Within DFT (r2SCAN), trigonal CsScCdCl6 (space group P312) is found to have a calculated largest energy gap near the Fermi level of 4.187 eV and a calculated occupied-unoccupied gap of 4.187 eV.

Within DFT (r2SCAN), tetragonal BeAgVO4 (space group I-4) is found to have a calculated largest energy gap near the Fermi level of 2.397 eV and a calculated occupied-unoccupied gap of 2.397 eV.

Within hybrid DFT (HSE06), Bi substituting for Si in Zn2SiO4-V (substituted fraction x = 1/4) is found to have a calculated largest energy gap near the Fermi level of 2.159 eV, a calculated occupied-unoccupied gap of 0.711 eV, a total spin magnetic moment of the cell of 1 μ_B and a largest on-site spin moment of 0.295 μ_B. In experiments on undoped Zn2SiO4 (willemite, R-3), the band gap is 5.4 eV.

Within SCAN+rVV10, orthorhombic SnSiGe2 (space group C222) is found to have a calculated largest energy gap near the Fermi level of 0.480 eV and a calculated occupied-unoccupied gap of 0.480 eV.

A neutral Cd monovacancy in monoclinic CdHg2STe2 (space group C2) (supercell of 24 atoms) was studied in hybrid DFT (HSE06), where its calculated largest energy gap near the Fermi level equals 1.615 eV and its calculated occupied-unoccupied gap equals 0.000 eV.

Within mTASK, a neutral In-on-Al antisite in rhombohedral In3Al2N5 (space group R-3m) (supercell of 70 atoms) is found to have a calculated largest energy gap near the Fermi level of 2.329 eV and a calculated occupied-unoccupied gap of 2.329 eV. When Al0.40In0.60N (alloy, P63mc) is measured, the optical gap is 2.3 eV (film, 298 K, apparent gap, high residual carrier concentration, optical transmittance).

Mg substituting for Si (site 3 of 3) in open-framework Si (Si24) (space group Cmcm) (1 in 60) was studied in hybrid DFT (HSE06) (remark: doubtful), where its calculated largest energy gap near the Fermi level equals 0.819 eV and its total spin magnetic moment of the cell equals 0.000 μ_B. Experiment gives undoped Si (Cmcm) a band gap of 1.29 eV (powder, optical absorption edge).

V substituting for Hf in SrHfO3 (space group R-3c) (1 in 6) was studied in MS-PBEl, where its calculated largest energy gap near the Fermi level equals 1.369 eV and its calculated occupied-unoccupied gap equals 0.704 eV. As measured, undoped SrHfO3 (cubic perovskite, Pm-3m) has a band gap of 6.1 eV.

Within DSH, Tl substituting for Rb in orthorhombic RbCu2VS4 (space group Ama2) (substituted fraction x = 1/4) is found to have a calculated largest energy gap near the Fermi level of 3.220 eV and a calculated occupied-unoccupied gap of 3.220 eV. In experiments on undoped RbCu2VS4 (Ama2), the band gap is 1.45 eV (optical measurement).

Within DFT-LDA, orthorhombic AgC4N3 (space group Ima2) is found to have a calculated largest energy gap near the Fermi level of 3.281 eV and a calculated occupied-unoccupied gap of 3.281 eV.

Within hybrid DFT (HSE06), a neutral Zn monovacancy (next to 1 S, 1 Se and 2 Te) in orthorhombic Zn8SSeTe6 (space group Pmm2) (supercell of 32 atoms) is found to have a calculated largest energy gap near the Fermi level of 2.111 eV and a calculated occupied-unoccupied gap of 0.000 eV.

Neutral He in an interstitial position in orthorhombic ZnV2O6 (space group Amm2) (supercell of 36 atoms) was studied in hybrid DFT (HSE06), where its calculated largest energy gap near the Fermi level equals 3.309 eV and its calculated occupied-unoccupied gap equals 3.309 eV. Measurements on undoped ZnV2O6 (C2/m) find a band gap of 2.09 eV (powder, diffuse reflectance).

Within HISS, a neutral Se vacancy (site 1 of 4) in a sheet of Mo3S2Se4 (27-atom cell) is found to have a calculated largest energy gap near the Fermi level of 1.708 eV and a calculated occupied-unoccupied gap of 1.708 eV.

Within hybrid DFT (HSE06), trigonal SrNiTeO6 (space group P312) is found to have a calculated largest energy gap near the Fermi level of 3.223 eV and a calculated occupied-unoccupied gap of 3.223 eV.

orthorhombic Ag2CrGaF8 (space group Cmmm) was studied in hybrid DFT (HSE06), where its calculated largest energy gap near the Fermi level equals 4.051 eV, its calculated occupied-unoccupied gap equals 4.051 eV and its largest on-site spin moment equals 2.556 μ_B.

A neutral H interstitial in BaZrSiO5 (space group C2/c) (32-atom cell) was studied in hybrid DFT (HSE06), where its calculated largest energy gap near the Fermi level equals 3.551 eV, its calculated occupied-unoccupied gap equals 3.551 eV and its total spin magnetic moment of the cell equals 1 μ_B.